We ran r²SCAN+rVV10 on BiLuCl<sub>6</sub> (R-3) and found that its heat of formation is -1.9 eV/atom.
We ran r2SCAN on TbAsS (Pnma) and found that its heat of formation is -1.8 eV/atom.
When BaNiC2 (Amm2) is calculated with r2SCAN, the heat of formation is -0.1 eV/atom.
When LaNiAl (P-62m) is calculated with r2SCAN, the heat of formation is -0.5 eV/atom.
We ran PBE on Hf (Im-3m) and found that its heat of formation is 0.2 eV/atom.
We ran r2SCAN on IrPS (P2<sub>1</sub>3) and found that its heat of formation is -0.9 eV/atom.
When Sn<sub>2</sub>Sc (I4<sub>1</sub>/amd) is calculated with r2SCAN, the heat of formation is -0.4 eV/atom.
We ran r²SCAN+rVV10 on LiYS2 (P-3m1) and found that its heat of formation is -2.1 eV/atom.
We ran PBE on AgSrGe (Pnma) and found that its heat of formation is -0.4 eV/atom.
When La3Lu3Se7S2 (P21/m) is calculated with r2SCAN, the heat of formation is -2.3 eV/atom.
In experiments on LiOH·H2O (C2/m), the formation enthalpy is -790.5 kJ/mol for LiOH(H2O) (298 K). We ran rev-vdW-DF2 on LiOH·H<sub>2</sub>O (C2/m) and found that its heat of formation is -1.3 eV/atom.
When ZrBe2 (P6/mmm) is calculated with PBEsol, the heat of formation is -0.2 eV/atom.
When ordered Mg<sub>0.5</sub>Cd<sub>0.5</sub>F<sub>2</sub> (P2/c) is calculated with r2SCAN, the heat of formation is -3.1 eV/atom.
We ran r2SCAN on YSrAsS (P4/mmm) and found that its heat of formation is -2.0 eV/atom.
When BeTaB (P6<sub>3</sub>/mmc) is calculated with r2SCAN, the heat of formation is -0.7 eV/atom.
In experiments on ZrNa2O3 (C2/c), the formation enthalpy is -1686 kJ/mol (powder, 298.15 K, hydrofluoric-acid solution calorimetry). We ran r2SCAN on ZrNa<sub>2</sub>O<sub>3</sub> (C2/m) and found that its heat of formation is -2.8 eV/atom.
Experiment gives CrCl2 (orthorhombic, Pnnm) a formation enthalpy of -94.5 kcal/mol (298 K). When CrCl2 (C2/m) is calculated with HSE06+D3, the heat of formation is -1.6 eV/atom.
We ran PBEsol on U<sub>3</sub>Tl<sub>10</sub>K<sub>2</sub>O<sub>15</sub> (Cm) and found that its heat of formation is -1.8 eV/atom.
When TcLaSi (Pnma) is calculated with r2SCAN, the heat of formation is -0.5 eV/atom.
We ran r²SCAN+D4 on IrSbTe (P2<sub>1</sub>3) and found that its heat of formation is -0.5 eV/atom.
When Sn<sub>17</sub>NiOSe<sub>35</sub> (Cm) is calculated with r²SCAN+rVV10, the heat of formation is -0.4 eV/atom.
When AuZr3N2 (Cmcm) is calculated with r2SCAN, the heat of formation is -1.5 eV/atom.
We ran PBE on Li<sub>2</sub>SiTeO<sub>6</sub> (P-1) and found that its heat of formation is -1.8 eV/atom.
When Nb2FeNiSi2 (I-42d) is calculated with r2SCAN, the heat of formation is -0.5 eV/atom.
When GaPbBaF<sub>7</sub> (C2/m) is calculated with r2SCAN, the heat of formation is -3.2 eV/atom.
In experiments on PbTiO3 (P4mm), the formation enthalpy is -286.5 kcal/mol (distorted CaTiO3 type, 298 K). When tetragonal PbTiO3 (P4mm) is calculated with rev-vdW-DF2, the heat of formation is -2.5 eV/atom.
When Ni<sub>3</sub>Mg<sub>4</sub>Si<sub>4</sub> (Pm) is calculated with r2SCAN, the heat of formation is -0.3 eV/atom.
When ThIr2H2 (P6/mmm) is calculated with r²SCAN+rVV10, the heat of formation is -0.6 eV/atom.
We ran r2SCAN on PbZrO3 (Pbam) and found that its heat of formation is -2.7 eV/atom.
When VNa<sub>3</sub>O<sub>3</sub>S (R3c) is calculated with r2SCAN, the heat of formation is -2.1 eV/atom.
When Sn<sub>5</sub>Ga<sub>2</sub>In<sub>2</sub>S<sub>16</sub> (P-3m1) is calculated with HSE06+D3, the heat of formation is -0.6 eV/atom.
When Cu<sub>3</sub>KS<sub>2</sub> (C2/m) is calculated with r2SCAN, the heat of formation is -0.6 eV/atom.